1. InGeTe (space group P-3m1): r²SCAN+rVV10 formation energy -0.26 eV atom⁻¹
2. CsBeH<sub>3</sub> (space group Pnma): r²SCAN+rVV10 formation energy -0.32 eV atom⁻¹
3. rock-salt ScAs (space group Fm-3m): r²SCAN formation energy -1.59 eV atom⁻¹ [expt.: formation enthalpy -268 kJ/mol (298 K, thermochemical tables)]
4. K3HS (space group R-3c): r²SCAN formation energy -0.82 eV atom⁻¹
5. ThCoH<sub>5</sub> (space group R32): r²SCAN formation energy -0.41 eV atom⁻¹
6. ordered PdGa<sub>0.5</sub>Al<sub>0.5</sub> (space group Fm-3m): r²SCAN formation energy -0.72 eV atom⁻¹
7. HgPb<sub>2</sub> (space group I4/mmm): DFT-LDA formation energy 0.00 eV atom⁻¹ [expt.: HgPb2 (phase not stated): formation enthalpy 0.05 kcal/mol]
8. K<sub>7</sub>NaSe<sub>3</sub> (space group P6<sub>3</sub>mc): r²SCAN+rVV10 formation energy -0.95 eV atom⁻¹
9. PdGe<sub>2</sub>Se<sub>4</sub> (space group P2/m): r²SCAN+rVV10 formation energy -0.33 eV atom⁻¹
10. CrB-type TaB: r²SCAN formation energy -0.89 eV atom⁻¹
11. Sr3SnI8 (space group R-3m): r²SCAN+rVV10 formation energy -1.57 eV atom⁻¹
12. RhZnAl (space group I4mm): r²SCAN formation energy -0.62 eV atom⁻¹
13. CaNbVO<sub>6</sub> (space group P1): GGA-PBEsol formation energy -2.77 eV atom⁻¹
14. LiTb<sub>2</sub>CdPb<sub>2</sub> (space group P3m1): r²SCAN formation energy -0.55 eV atom⁻¹
15. Cu<sub>2</sub>AlBS<sub>4</sub> (space group I-42m): r²SCAN formation energy -0.66 eV atom⁻¹
16. LiGa2Ge2 (space group P3m1): r²SCAN+rVV10 formation energy -0.14 eV atom⁻¹
17. Mg3BiN (space group Pm-3m): r²SCAN+rVV10 formation energy -0.67 eV atom⁻¹
18. Y3Au2 (space group P4/mbm): DFT-LDA formation energy -0.76 eV atom⁻¹
19. PdSn<sub>2</sub> (space group Cmce): r²SCAN formation energy -0.33 eV atom⁻¹ [expt.: PdSn2 (I41/acd): formation enthalpy -150 kJ/mol (at 300 K, by direct drop calorimetry)]
20. Ru2ZnB (space group Amm2): r²SCAN formation energy -0.16 eV atom⁻¹
21. BiThTe (space group Immm): r²SCAN+rVV10 formation energy -1.07 eV atom⁻¹
22. ThAu<sub>2</sub>Ga<sub>2</sub> (space group I4/mmm): GGA-PBEsol formation energy -0.58 eV atom⁻¹
23. BiSbTe<sub>2</sub> (space group P3m1): GGA-PBEsol formation energy -0.16 eV atom⁻¹
24. LiGeBS<sub>4</sub> (space group I-4): r²SCAN+rVV10 formation energy -0.71 eV atom⁻¹
25. W<sub>2</sub>Re<sub>2</sub>Al<sub>11</sub> (space group P-1): r²SCAN formation energy -0.22 eV atom⁻¹
26. ZrRuSb (space group P-62m), no spin: r²SCAN formation energy -0.63 eV atom⁻¹
27. Tl<sub>2</sub>PdAs<sub>2</sub>Se<sub>6</sub> (space group P-3): r²SCAN+rVV10 formation energy -0.28 eV atom⁻¹
28. CrBr<sub>2</sub> (space group P4<sub>2</sub>/mnm): r²SCAN+rVV10 formation energy -0.97 eV atom⁻¹ [expt.: CrBr2 (monoclinic, C2/m): formation enthalpy -302.1 kJ/mol (298 K)]
29. Cs<sub>6</sub>PdAu<sub>4</sub>H<sub>18</sub> (space group P4/nmm): r²SCAN+rVV10 formation energy -0.27 eV atom⁻¹
30. CuI (space group P4/nmm): HSE06+D3 formation energy -0.26 eV atom⁻¹ [expt.: CuI (marshite, F-43m): formation enthalpy -67.8 kJ/mol, or -0.351 eV/atom (298 K)]
31. BiSb (space group R3m): r²SCAN+D4 formation energy -0.01 eV atom⁻¹
32. Y<sub>5</sub>In<sub>3</sub> (space group I4/mcm): r²SCAN formation energy -0.56 eV atom⁻¹